Calculated properties

Crystal	Space group	experimental value	Method	Result
Pd₁₂HfY₃	P4/mmm, tetragonal	-	r²SCAN	plasma frequency 3.83 eV; rms Fermi velocity 6.23 ×10⁵ m/s; resistivity times mean free path 22.4 ×10⁻¹⁶ Ω m²; lowest plasma frequency 3.72 eV; highest plasma frequency 3.89 eV; resistivity times mean free path along best axis 20.3 ×10⁻¹⁶ Ω m²
Zr₁₀Si₃Sb₃	P6̄2m, hexagonal	-	r²SCAN	plasma frequency 2.58 eV; rms Fermi velocity 3.16 ×10⁵ m/s; resistivity times mean free path 25.8 ×10⁻¹⁶ Ω m²; lowest plasma frequency 1.59 eV; highest plasma frequency 3.86 eV; resistivity times mean free path along best axis 13.1 ×10⁻¹⁶ Ω m²
Au₂PdIrBa₈	P2/m, monoclinic	-	r²SCAN	plasma frequency 1.81 eV; rms Fermi velocity 3.49 ×10⁵ m/s; resistivity times mean free path 55.3 ×10⁻¹⁶ Ω m²; lowest plasma frequency 1.63 eV; highest plasma frequency 1.93 eV; resistivity times mean free path along best axis 52.1 ×10⁻¹⁶ Ω m²
PdRu₂Lu₃	P4/mmm, tetragonal	-	r²SCAN	plasma frequency 4.64 eV; rms Fermi velocity 6.66 ×10⁵ m/s; resistivity times mean free path 16.1 ×10⁻¹⁶ Ω m²; lowest plasma frequency 4.49 eV; highest plasma frequency 4.94 eV; resistivity times mean free path along best axis 15.7 ×10⁻¹⁶ Ω m²
Al₃AuY₄	P4/mmm, tetragonal	-	r²SCAN	plasma frequency 3.30 eV; rms Fermi velocity 4.35 ×10⁵ m/s; resistivity times mean free path 21.2 ×10⁻¹⁶ Ω m²; lowest plasma frequency 2.60 eV; highest plasma frequency 3.59 eV; resistivity times mean free path along best axis 17.8 ×10⁻¹⁶ Ω m²
Ni₂Sc₂Ca	P4/mbm, tetragonal	-	r²SCAN	plasma frequency 3.34 eV; rms Fermi velocity 3.36 ×10⁵ m/s; resistivity times mean free path 15.4 ×10⁻¹⁶ Ω m²; lowest plasma frequency 3.32 eV; highest plasma frequency 3.38 eV; resistivity times mean free path along best axis 14.3 ×10⁻¹⁶ Ω m²
Ca₂Ba₃As₄	C2/m, monoclinic	-	r2SCAN+rVV10	plasma frequency 0.29 eV; rms Fermi velocity 2.05 ×10⁵ m/s; lowest plasma frequency 0.10 eV; highest plasma frequency 0.40 eV; resistivity times mean free path along best axis 797 ×10⁻¹⁶ Ω m²
CoV₇	I4/mmm, tetragonal	-	r²SCAN	plasma frequency 4.58 eV; rms Fermi velocity 3.38 ×10⁵ m/s; resistivity times mean free path 8.88 ×10⁻¹⁶ Ω m²; lowest plasma frequency 3.46 eV; highest plasma frequency 5.04 eV; resistivity times mean free path along best axis 7.35 ×10⁻¹⁶ Ω m²
Mg6MnPt5	Immm	-	r²SCAN	plasma frequency 5.38 eV; rms Fermi velocity 8.60 ×10⁵ m/s; resistivity times mean free path 15.8 ×10⁻¹⁶ Ω m²; lowest plasma frequency 4.42 eV; highest plasma frequency 6.35 eV; resistivity times mean free path along best axis 12.1 ×10⁻¹⁶ Ω m²
IrLa₄Ge₃	Pmm2, orthorhombic	-	r²SCAN	plasma frequency 2.43 eV; rms Fermi velocity 2.81 ×10⁵ m/s; resistivity times mean free path 25.4 ×10⁻¹⁶ Ω m²; lowest plasma frequency 1.48 eV; highest plasma frequency 3.19 eV; resistivity times mean free path along best axis 16.1 ×10⁻¹⁶ Ω m²
Rh₂Cs₃O₆	R3̄, rhombohedral	-	r²SCAN	plasma frequency 0.89 eV; rms Fermi velocity 2.36 ×10⁵ m/s; resistivity times mean free path 163 ×10⁻¹⁶ Ω m²; lowest plasma frequency 0.12 eV; highest plasma frequency 1.53 eV; resistivity times mean free path along best axis 55.7 ×10⁻¹⁶ Ω m²
Ti5WIn2	I4/mmm	-	r²SCAN	plasma frequency 1.94 eV; rms Fermi velocity 2.21 ×10⁵ m/s; resistivity times mean free path 32.4 ×10⁻¹⁶ Ω m²; lowest plasma frequency 1.84 eV; highest plasma frequency 2.13 eV; resistivity times mean free path along best axis 23.8 ×10⁻¹⁶ Ω m²
Al₃Ta₂	Fdd2, orthorhombic	-	r²SCAN	plasma frequency 3.30 eV; rms Fermi velocity 3.61 ×10⁵ m/s; resistivity times mean free path 17.3 ×10⁻¹⁶ Ω m²; lowest plasma frequency 3.14 eV; highest plasma frequency 3.42 eV; resistivity times mean free path along best axis 15.9 ×10⁻¹⁶ Ω m²
AlFeHf	Imma, orthorhombic	-	r²SCAN	plasma frequency 3.90 eV; rms Fermi velocity 4.13 ×10⁵ m/s; resistivity times mean free path 14.3 ×10⁻¹⁶ Ω m²; lowest plasma frequency 3.05 eV; highest plasma frequency 4.41 eV; resistivity times mean free path along best axis 11.5 ×10⁻¹⁶ Ω m²
Cu₆TlS₄	I4/mmm, tetragonal	-	r²SCAN	plasma frequency 1.86 eV; rms Fermi velocity 2.37 ×10⁵ m/s; resistivity times mean free path 36.1 ×10⁻¹⁶ Ω m²; lowest plasma frequency 0.88 eV; highest plasma frequency 2.19 eV; resistivity times mean free path along best axis 26.3 ×10⁻¹⁶ Ω m²
TiSe2	R-3m	TiSe2 (P-3m1): plasma energy = 0.992 eV (single crystal, in the basal plane, 300 K, Drude-Lorentz fit to infrared reflectance)	r2SCAN+rVV10	plasma frequency 1.81 eV; rms Fermi velocity 3.90 ×10⁵ m/s; resistivity times mean free path 66.8 ×10⁻¹⁶ Ω m²; lowest plasma frequency 0.61 eV; highest plasma frequency 2.17 eV; resistivity times mean free path along best axis 48.4 ×10⁻¹⁶ Ω m²
RhNiAsO₆	P3̄1c, trigonal	-	r2SCAN+U	plasma frequency 0.90 eV; rms Fermi velocity 1.57 ×10⁵ m/s; resistivity times mean free path 110 ×10⁻¹⁶ Ω m²; lowest plasma frequency 0.61 eV; highest plasma frequency 1.01 eV; resistivity times mean free path along best axis 91.0 ×10⁻¹⁶ Ω m²
GaIn₅Zn	C2/c, monoclinic	-	r²SCAN	plasma frequency 6.96 eV; rms Fermi velocity 10.3 ×10⁵ m/s; resistivity times mean free path 11.3 ×10⁻¹⁶ Ω m²; lowest plasma frequency 6.43 eV; highest plasma frequency 7.61 eV; resistivity times mean free path along best axis 9.91 ×10⁻¹⁶ Ω m²
IrRh₆Sc	P4/mmm, tetragonal	-	r²SCAN	plasma frequency 5.33 eV; rms Fermi velocity 4.01 ×10⁵ m/s; resistivity times mean free path 7.70 ×10⁻¹⁶ Ω m²; lowest plasma frequency 5.24 eV; highest plasma frequency 5.37 eV; resistivity times mean free path along best axis 7.17 ×10⁻¹⁶ Ω m²
YMg2Co	P-1	-	r²SCAN	plasma frequency 2.38 eV; rms Fermi velocity 2.69 ×10⁵ m/s; resistivity times mean free path 25.7 ×10⁻¹⁶ Ω m²; lowest plasma frequency 1.86 eV; highest plasma frequency 2.90 eV; resistivity times mean free path along best axis 18.4 ×10⁻¹⁶ Ω m²
TiHfGe₂Sb₂	P4mm, tetragonal	-	r²SCAN	plasma frequency 4.19 eV; rms Fermi velocity 6.10 ×10⁵ m/s; resistivity times mean free path 18.1 ×10⁻¹⁶ Ω m²; lowest plasma frequency 2.43 eV; highest plasma frequency 4.83 eV; resistivity times mean free path along best axis 13.8 ×10⁻¹⁶ Ω m²
ZrCaSb₂	R3m, rhombohedral	-	r2SCAN+rVV10	plasma frequency 2.80 eV; rms Fermi velocity 5.82 ×10⁵ m/s; resistivity times mean free path 37.7 ×10⁻¹⁶ Ω m²; lowest plasma frequency 2.63 eV; highest plasma frequency 2.88 eV; resistivity times mean free path along best axis 35.1 ×10⁻¹⁶ Ω m²
Mg₃Y₂Sr	P4/mmm, tetragonal	-	r²SCAN	plasma frequency 3.03 eV; rms Fermi velocity 3.59 ×10⁵ m/s; resistivity times mean free path 20.6 ×10⁻¹⁶ Ω m²; lowest plasma frequency 2.35 eV; highest plasma frequency 3.32 eV; resistivity times mean free path along best axis 17.7 ×10⁻¹⁶ Ω m²
MnZn2Ga	I4/mmm	-	r²SCAN	plasma frequency 6.40 eV; rms Fermi velocity 7.59 ×10⁵ m/s; resistivity times mean free path 9.59 ×10⁻¹⁶ Ω m²; lowest plasma frequency 6.29 eV; highest plasma frequency 6.45 eV; resistivity times mean free path along best axis 8.85 ×10⁻¹⁶ Ω m²